Simulation summary

Within optB88-vdW, tetragonal Ge1 Si1 W1 (100) (I4mm) (d<sub>slab</sub> = 4.9 Å) is found to have a N(E) within ~0.2 eV of E<sub>F</sub> of 0.478 states/eV per atom.
rhombohedral ordered Ga<sub>0.5</sub>Al<sub>0.5</sub>P<sub>0.5</sub>Sb<sub>0.5</sub> (R3m) was studied in DFT (LDA) (remark: doubtful), where its N(E) within ~0.2 eV of E<sub>F</sub> equals 0.028 states/eV per atom.
Experiment gives undoped ScPdSb (F-43m) a band gap of 0.23 eV. A neutral Pd-on-Sc antisite in half-Heusler ScPdSb (F-43m) (24-atom cell) was studied in DFT (r2SCAN), where its calculated largest eigenvalue gap in the neighborhood of the Fermi level equals 0.445 eV and its calculated HOMO-LUMO energy gap ΔE<sub>HL</sub> equals 0.000 eV.
The (001) surface of InCl (Cmcm) (20.3 Å film) was studied in DFT (r2SCAN), where its calculated minimum direct band gap equals 1.819 eV.
SnSi4CGe4 (Cm) was studied in GFN1-xTB (tight binding), where its N(E) within ~0.4 eV of E<sub>F</sub> equals 0.113 states/eV per atom.
Within PBE+D3(BJ), a nanosheet of monoclinic Bi1 Sb3 Se2 Te4 (Pm) (1 ML) is found to have an electron affinity χ of 4.3 eV.
AlB3N4 (P63mc) was studied in MACE-MPA-0 (machine-learned potential), where its enthalpy of formation equals -1.1 eV/atom.
Within rev-vdW-DF2, tetragonal Ag2 Hg1 Si1 Te4 (100) (I-42m) (d<sub>slab</sub> = 12.6 Å) is found to have an ionization potential of 5.4 eV.